DFT results

Experimentally, HgAg2I4 (I-4) has a band gap of 2.45 eV (nanostructure, diffuse reflectance). HgAg2I4 (space group I-42m) was studied in DD-r²SCANH, where its theoretical electronic band gap equals 2.8 eV.

Within r2SCAN meta-GGA, GaAl2P2N (space group Imm2) (remark: without LO-TO splitting) is found to have a top zone-centre optical mode of 543 1/cm.

Experiment gives unstrained CsPbBr3 (Pnma) a volume of 39.83 Å³/atom (diffraction). Within r2SCAN meta-GGA, cesium lead tribromide (space group R$\bar{3}$c) (biaxially strained by -1.5% in the (0001) plane) is found to have a volume per atom of 41 Å³ per atom.

Within GW (G0W0 from r²SCAN), CsSbTe$_2$ (space group R$\bar{3}$m) is found to have a theoretical electronic band gap of 1.3 eV.

Within DFT (PBEsol), LaTaN$_2$O (space group Ima2) is found to have a volume per atom of 13 Å³ per atom.

YPb$_2$ (space group Cmcm) was studied in DFT-LDA, where its lowest optical-branch frequency at the BZ center (negative for an imaginary mode) equals 38.60 1/cm.

Measurements on unstrained BeTe (F-43m) find a smallest direct gap of 4.2 eV. Within HSE06 hybrid DFT, zinc-blende beryllium telluride (biaxially strained by +1% in the (111) plane) is found to have a theoretical lowest direct bandgap of 4.367 eV.

Ge4SSeTe2 (space group R-3m) was studied in r2SCAN meta-GGA (remark: doubtful: the gap is so narrow that the bands may be inverted), where its electron effective mass equals 0.04 m_e.

Within rVV10, Sn$_2$S$_2$SeTe (space group P3m1) (uniaxially strained by +1% along [1$\bar{1}$00], zero transverse strain) is found to have a D(E) averaged from about 0.2 eV below to about 0.2 eV above E$_F$ of 0.272 states/eV per atom, an energy relative to the unstrained structure of 0.574 meV per atom and a longitudinal stress in uniaxial tension (+) or compression (−) of 0.766 GPa.

LiSbTe$_2$ (space group R$\bar{3}$m) was studied in mBJ, where its theoretical lowest direct bandgap equals 1.089 eV.

B$_3$NP$_2$ (space group Imm2) was studied in HSE06 hybrid DFT, where its theoretical electronic band gap equals 1.5 eV.

Within HSE06 hybrid DFT, Mg$_4$ZnSe$_5$ (space group R3m) is found to have a θ$_D$ from the mean sound velocity of 259.7 K.